AM05 gives RhSn2 (space group I4/mcm) an enthalpy of formation of -0.5 eV per atom.
DFT-HSE06 gives phenakite-type Li2BeF4 an enthalpy of formation of -3.2 eV per atom. Measurements on it find a formation enthalpy of -543.4 kcal/mol (298 K).
r2SCAN+D4 predicts that EuCdGeSe4 (space group Ama2) has an enthalpy of formation of -1.0 eV per atom.
DFT-HSE06 gives C15 HfMo2 an enthalpy of formation of -0.1 eV per atom. In the lab, it shows a formation enthalpy of -19.2 kJ/mol (powder, high-temperature direct synthesis calorimetry).
SCAN predicts that pyrite-type MnSe2 (space group No. 205) has an enthalpy of formation of -0.6 eV per atom. In the lab, MnSe2 (Pa-3) shows a formation enthalpy of -180.5 kJ/mol (298 K).
HSEsol predicts that Ir2S3 (space group No. 60) has an enthalpy of formation of -0.6 eV per atom. Experiment gives it a formation enthalpy of -56 kcal/mol (298 K).
revPBE+D3 predicts that Ba8Sn4S15 (space group No. 29) has an enthalpy of formation of -1.6 eV per atom.
DFT-PBE predicts that La3CuO2S3 (space group No. 62) has an enthalpy of formation of -2.4 eV per atom.
rev-vdW-DF2 predicts that NaSb (space group No. 14) has an enthalpy of formation of -0.3 eV per atom. As measured, it has a formation enthalpy of -66.11 kJ/mol, or -0.3426 eV/atom (selected value of Hultgren et al.).
PBE0 gives Sc5Sn3 (space group No. 193) an enthalpy of formation of -0.8 eV per atom.
DFT (LDA) gives RhSb3 (space group No. 204) an enthalpy of formation of -0.4 eV per atom. As measured, it has a formation enthalpy of -135.2 kJ/mol (powder, high-temperature direct synthesis calorimetry).
vdW-DF2 gives Cs2PdSe8 (space group No. 142) an enthalpy of formation of -0.5 eV per atom.